Computed values

According to SevenNet-l3i5 (machine-learned potential), TiNi6P4 (P-6m2, No. 187) has a formation energy of -0.7 eV atom⁻¹.
At the HISS level, Nb3Mo3CuAl (Pmm2) shows a theoretical band gap Eg of 0.0 eV.
At the DFT (r2SCAN) level, TaCr2N (Cmmm, No. 65) (remark: without LO-TO splitting) shows a top zone-centre optical mode of 637 cm⁻¹.
At the r2SCAN+SOC level, δ′-NbN (P63/mmc) (remark: doubtful: it includes the strain energy of another functional's geometry) shows a formation energy of -1.4 eV atom⁻¹. As measured, NbN (phase not stated) has a formation enthalpy of -236.4 kJ/mol (298.15 K).
At the HSE06+D3 level, 3R-MoS2 (uniaxial strain ε = -2% along [1-100]) shows a volume per atom of 17 Å³ per atom. Measurements on unstrained MoS2 (R3m) find a volume of 17.68 Å³/atom (diffraction).
At the rVV10 level, Cu2N2C2SO (Pm, No. 6) shows a ⟨d⟩ from the Cu site to its 2 NNs of 1.877 angstrom.
According to PET-OMat-S (machine-learned potential), YZrGe (P4/nmm, No. 129) has a bulk elastic modulus of 76 GPa.
At the DFT-PBEsol level, LaRhIn2 (Cmcm, No. 63) shows a wavenumber of the lowest-lying optical phonon at the Brillouin zone centre (negative if imaginary) of 71.97 cm⁻¹.
At the PET-OMAD-S (machine-learned potential) level, CaRhSi3 (I4mm, No. 107) shows a wavenumber of the lowest-lying optical phonon at the Brillouin zone centre (negative if imaginary) of 139.8 cm⁻¹.
At the rVV10 level, C6N4 (P2_1/c, No. 14) (at 2 gigapascals) (remark: without LO-TO splitting) shows a top zone-centre optical mode of 2264 cm⁻¹.
At the hybrid DFT (HSE06) level, SrYIn4 (I-4m2, No. 119) (remark: without LO-TO splitting) shows a top zone-centre optical mode of 201 cm⁻¹.
According to DFT-PBEsol, LiZr3 (Pmmn, No. 59) (remark: doubtful) has an intrinsic resistivity at 300 K of 115 uOhm cm.